DFT results

1. Li2NbSbSe6 (R-3, rhombohedral): DFT-PBEsol mean atomic volume 21.8 Å^3/atom
2. KTaO3 (Pm-3m): PW91 mean atomic volume 12.9 Å^3/atom [experimental value: volume = 12.69 Å³/atom (298 K, diffraction)]
3. ordered Hf0.4Zr0.6N (I4/mmm, tetragonal): DFT-PBEsol mass per unit volume 9.998 g/cm^3, mean nearest-neighbor separation 2.252 Å, lattice parameter a 3.203 Å, cell parameter along the c axis 22.69 Å, mean Zr-site bond distance (CN = 6) 2.272 Å
4. Fe2CoNi (Pmmm, orthorhombic), +0.5% uniaxial strain along [010]: DFT-PBEsol lattice parameter a 2.479 Å, length of lattice vector b 3.515 Å, cell parameter along the c axis 4.996 Å, mass per unit volume 8.747 g/cm^3, mean nearest-neighbor separation 2.479 Å, minimum distance from Co to its nearest neighbors 2.479 Å
5. Mn4AuZn3 (P4/mmm, tetragonal), -0.5% uniaxial strain along [100]: DFT-PBE net spin moment 1.74 μB/atom
6. HfSnSi2O8 (I-4m2, tetragonal): DFT-PBEsol formation energy per atom -2.72 eV atom⁻¹
7. InGaTe2 (I222), -4.5% biaxial strain in the (001) plane: DFT-PBE (remark: without LO-TO splitting) highest optical phonon frequency at Γ 203 1/cm
8. α′-Ag3In (Pm-3m, cubic): revPBE+D3(BJ) (remark: without LO-TO splitting) highest optical phonon frequency at Γ 177 1/cm
9. GeSiN2O (P21, monoclinic), +1.5% biaxial strain in the (100) plane: GLLB-SC computed minimum direct band gap 5.626 eV
10. HfTi2NbSi4 (Pmmm, orthorhombic), +1.2% biaxial strain in the (001) plane: DFT-PBE computed VBM–CBM gap 0.00 eV
11. SnWO5 (I4mm, tetragonal): PET-MAD-S 1.6 (machine-learned potential) (remark: without LO-TO splitting) highest optical phonon frequency at Γ 1033 1/cm
12. ScGa3Al2N6 (P3m1, trigonal): DFT-PBEsol ε(0) 10.6
13. Na3Cl2Br (I4/mmm, tetragonal), +2% biaxial strain in the (110) plane: SevenNet-0 (machine-learned potential) (remark: without LO-TO splitting) highest optical phonon frequency at Γ 177 1/cm
14. Fe2IrPdNi4 (Pmmm): DFT-PBEsol computed VBM–CBM gap 0.00 eV
15. ordered Cd0.5Zn0.5O (P-4m2, tetragonal): PET-MAD-S 1.6 (machine-learned potential) wavenumber of the lowest-lying optical phonon at the Brillouin zone centre (negative if imaginary) 101.4 1/cm
16. InAl3N4 (P3m1): GW (G0W0@PBE) computed minimum direct band gap 2.403 eV
17. LiInO2 (I41/amd, tetragonal): DFT-PBE (remark: without LO-TO splitting) highest optical phonon frequency at Γ 532 1/cm
18. Ga2Se2Te (R3m, rhombohedral): r²SCAN+D4 mean density of states in a window of roughly ±0.2 eV centred on E_F 0.259 states/eV per atom
19. BaSr2Ta3O9 (Cmmm, orthorhombic): DFT-PBEsol mean density of states in a window of roughly ±0.4 eV centred on E_F 0.233 states/eV per atom
20. Ag3Cu3Sn2 (Pmm2, orthorhombic), -1% biaxial strain in the (001) plane: DFT-PBEsol (remark: doubtful) ΔE vs. the undeformed cell 1.273 meV/atom
21. TiS2, 2D sheet: DFT-HSE06 computed minimum direct band gap 1.175 eV
22. ordered Sn0.5Ge0.5O, 2D sheet: MS2 electron affinity 4.06 eV
23. RbAu3Se2 (P-3m1): GW (G0W0@PBE) computed minimum direct band gap 2.658 eV
24. ZrCo6Ge6 (P6/mmm, hexagonal), +3% biaxial strain in the (0001) plane: PET-MAD-S 1.6 (machine-learned potential) mean atomic volume 13.5 Å^3/atom [experimental value: unstrained ZrCo6Ge6 (P6/mmm): volume = 13.32 Å³/atom (diffraction)]